Crystal & Symmetry & Case & Functional & Remark & Result & observed \\
\hline
W$_{9}$Au$_{3}$C$_{8}$ & P$\bar{6}$m2 & - & r²SCAN & - & density 16.55 g/cm^3; formation energy with respect to competing phases 35 meV atom⁻¹; cohesive energy per atom 7.25 eV/atom; N(E$_{F}$) 0.15 per eV per atom & - \\
CuZn$_{2}$GaTe$_{4}$ & I$\bar{4}$2m & - & HSE06+D3 & - & average volume per atom 27 Å³ per atom & - \\
TiO$_{2}$ & Cmcm & - & r²SCAN & - & average volume per atom 13 Å³ per atom & TiO2 (P42/mnm): volume = 10.41 Å³/atom (diffraction) \\
HfZrC & P3m1 & - & r²SCAN & - & net magnetization 0.0 μB/atom & - \\
Zn$_{3}$Be$_{12}$PtSe$_{16}$ & I$\bar{4}$2m & spin-unpolarized & r2SCANh & - & formation energy from the elements -0.8 eV/atom & - \\
Gd2O3 & R-3c & - & r²SCAN & - & G 58 GPa; E 154 GPa & Gd2O3 (C2/m): shear modulus = 58.8 GPa (polycrystal, room-temperature moduli extrapolated linearly to zero porosity), Young's modulus = 157 GPa (powder, sonic resonance) \\
YHf$_{2}$Ir$_{2}$ & I4/mmm & - & r²SCAN & - & mean formation energy of a set of vacancies 2.98 eV & - \\
PtHgCd & P$\bar{6}$2m & - & r²SCAN & - & density 15.06 g/cm^3; formation energy with respect to competing phases 135 meV atom⁻¹; cohesive energy per atom 2.56 eV/atom; N(E$_{F}$) 0.32 per eV per atom & - \\
TlPa3O8 & P-3m1 & (0001) surface & r2SCAN+rVV10 & - & surface energy γ 0.2 J/m^2 & - \\
ScTe3 & P-3m1 & - & r2SCAN+D4 & - & G 11 GPa; E 29 GPa & - \\
Hf$_{2}$Ti$_{2}$N$_{3}$ & R$\bar{3}$m & - & r²SCAN & - & net magnetization 0.0 μB/atom & - \\
Mo3CP & Cmcm & (130) surface & r²SCAN & - & WF 4.3 eV & - \\
rock salt MgS & - & - & HSEsol & - & average volume per atom 17 Å³ per atom & volume = 17.61 Å³/atom (diffraction) \\
Dy$_{6}$Ni$_{16}$Ge$_{7}$ & Fm$\bar{3}$m & - & r²SCAN & - & formation energy from the elements -0.6 eV/atom & - \\
MnIn$_{23}$As$_{8}$Se$_{23}$Br & Cm & (001) facet & r2SCAN+rVV10 & may be polar & surface energy γ 0.5 J/m^2 & - \\
NaDyO$_{2}$ & Fd$\bar{3}$m & - & HSE06 & 4f levels left out & calculated minimum direct energy gap 5.68 eV & - \\